Simulation summary

Cu2CdSnSeTe3 in Cm (+3% uniaxial strain along [010]) was studied in PBEsol (remark: without LO-TO splitting), where its top zone-centre optical mode equals 200 cm⁻¹. Ta6C5 in C2/m (+2% biaxial strain in the (001) plane, other dimensions held) was studied in SevenNet-l3i5 (machine-learned potential), where its lowest zone-center optical phonon frequency (negative if imaginary) equals 79.16 cm⁻¹. NaLiTe in P-62m was studied in MACE-MPA-0 (machine-learned potential), where its elastic tensor component C44 equals 17.14 GPa, its VRH Poisson's ratio equals 0.203, its longitudinal sound speed in the polycrystalline material equals 3.744 km s⁻¹, its polycrystalline transverse sound velocity equals 2.284 km s⁻¹ and its θD from the mean sound velocity equals 257.2 K. HfO2 in P42/nmc was studied in PBEsol, where its volume equals 10.9 Å3/atom. In experiments on HfO2 (P21/c), the volume is 11.53 Å³/atom (diffraction).